Simulation summary

| Formula | Symmetry | System | Method | Remark | Result | measured |
|---|---|---|---|---|---|---|
| hexagonal K3Bi | P63/mmc | substitutional Se impurity at the Bi site, 1/6 substitution | PBEsol | doubtful | net μ_spin per cell 0.255 μ_B; maximum atom-resolved spin moment 0.008 μ_B | - |
| LiSn3BiTe5 | R3m | - | PET-OMAD-S (machine-learned potential) | - | Hill shear modulus 16.85 GPa; E_Hill 43.20 GPa; C11 56.48 GPa; C12 19.93 GPa; C13 25.69 GPa; C33 42.99 GPa | - |
| V2Pt2S3Se5 | P1 | substitutional Sb impurity at the vanadium site (next to 3 S and 3 Se), 1/4 substitution | r²SCAN+rVV10 | - | ΔE_sub 2.2 eV | - |
| Co2Pd | P-62m | (10-10) surface, 11.7 Å film | HSE06 | - | calculated band-gap energy 0.0 eV | - |
| (001)-oriented CrPd5Au6 surface | Immm | slab thickness = 17.9 Å | PBEsol | not the ground state | work function φ 5.3 eV | - |
| BaAgCuSeS | C2/m | - | r²SCAN+SOC | doubtful: the cell and its end members may not have kept one structure | formation energy referenced to the Cmme phases of BaAgCuSe2 and BaAgCuS2 7.526 meV/atom | - |
| SrAs2S4 | P1 | - | rSCAN | - | volume 26 Å^3/atom | - |
| CsCrSe2 | R-3m | neutral Se-site vacancy, 52-atom simulation cell, with respect to the elemental phases | r²SCAN | - | formation enthalpy 3.0 eV | - |
| Zr2ZnAl | Amm2 | (010) surface, 8.4 Å film | r²SCAN+rVV10+SOC | doubtful: it includes the strain energy of another functional's geometry | E_surf 2.0 J/m² | - |
| (11-20)-oriented MoCo3Si5 surface | P3m1 | slab thickness = 3.8 Å | LDA | - | work function φ 4.9 eV | - |
| BaCaS2 | P63/mmc | - | HSE06 | - | calculated largest energy gap near the Fermi level 2.998 eV; calculated energy of the lowest unoccupied state relative to the highest occupied state 2.998 eV | - |
| TaH2 | - | (111) thin film, ~10 Å thick | vdW-DF3-opt2 | doubtful: the average over energy may be far from the value at the Fermi level itself, and can even change the other way | mean density of states in a window of roughly ±0.2 eV centred on EF 0.453 states/eV per atom | - |
| Sr2AgO2Br | R-3m | substitutional Pb impurity at the Ag site, 1/4 substitution | PBEsol | doubtful: the moment doesn't fit the electron count, so bands are partly filled on this k-mesh | net μ_spin per cell 0.778 μ_B; maximum atom-resolved spin moment 0.061 μ_B | - |
| K2PbSn2Se4 | C2/m | - | r²SCAN | - | volume 31 Å^3/atom | - |
| In3Al3PAs5 | Pm | substitutional Zn impurity at the Al site (next to 3 As and 1 P), 1/6 substitution | HSE06 | - | calculated largest energy gap near the Fermi level 1.275 eV; calculated energy of the lowest unoccupied state relative to the highest occupied state 0.000 eV | - |
| CaPdNiP2 | - | (100) thin film, ~8 Å thick, outermost Ca replaced by Ba | HSE06 | - | work function φ 3.1 eV | - |
| Hf2Ti2GeSi7 | C2 | substitutional As impurity at the Ge site, 1/4 substitution | HSE06 | - | ΔE_sub -0.5 eV | - |
| CaOCl | C2/m | - | rVV10 | - | Hill shear modulus 14.89 GPa; E_Hill 38.66 GPa; ν_VRH 0.298 | - |
| Ba2SiSe5 | Cm | - | PBEsol | - | mean shortest distance from Se to any other atom 2.311 Å | - |
| CaCuO2 | P4/mmm | neutral native O interstitial, 32-atom simulation cell, with respect to the elemental phases | HSE06 | doubtful: it includes the strain energy of another functional's geometry | formation enthalpy 1.9 eV | - |
| filled skutterudite LaPt4Ge12 | - | - | HSE06 | - | mean density of states in a window of roughly ±0.4 eV centred on EF 0.398 states/eV per atom | - |
| Ti3In | Fm-3m | - | AM05 | - | mean density of states in a window of roughly ±0.2 eV centred on EF 1.465 states/eV per atom; average electron speed at the Fermi level 1.814 10⁵ m/s; spin polarisation of the electronic states near the Fermi level 0.44 %; maximum atom-resolved spin moment 0.829 μ_B | - |
| (10-10)-oriented WRh5 surface | P-62m | slab thickness = 8.1 Å | PBEsol | - | work function φ 4.7 eV | - |
| (010)-oriented CoCu4Al5 surface | C2/m | slab thickness = 8.0 Å | OFR2 | doubtful: it includes the strain energy of another functional's geometry | E_surf 1.6 J/m² | - |
| (100)-oriented La2Y2Ge2O surface | I4/mmm | slab thickness = 11.3 Å | r²SCAN+D3(BJ)-ATM | - | E_surf 1.2 J/m² | - |
| Sr2Cu | I4/mmm | (100) surface, 9.5 Å film | LDA | - | work function φ 3.1 eV | - |
| (100)-oriented BaScAu surface | P4/nmm | slab thickness = 14.5 Å | BEEF-vdW | doubtful: it includes the strain energy of another functional's geometry | E_surf 0.7 J/m² | - |
| CaInCl3 | Cmcm | substitutional Pb impurity at the In site, 1/6 substitution | LDA | - | net μ_spin per cell 1 μ_B; maximum atom-resolved spin moment 0.252 μ_B | - |
| (100)-oriented BaPtSi3 surface | I4mm | slab thickness = 6.6 Å | r²SCAN | - | calculated band-gap energy 0.0 eV | bulk BaPtSi3 (I4mm): band gap 0 eV (a metal, no gap) |
| Zr6CuTe2 | P-62m | (10-10) surface, 6.6 Å film | optB88-vdW | - | work function φ 3.8 eV | - |
| (001)-oriented PbVO3Cl surface | Pnma | slab thickness = 10.7 Å | r²SCAN | - | calculated direct gap Eg,dir 2.165 eV | bulk PbVO3Cl (Pnma): band gap 2.25 eV (powder, diffuse reflectance) |
| Zn2Sn2PAs3 | C2 | - | HISS | - | calculated largest energy gap near the Fermi level 1.366 eV; calculated energy of the lowest unoccupied state relative to the highest occupied state 1.366 eV | - |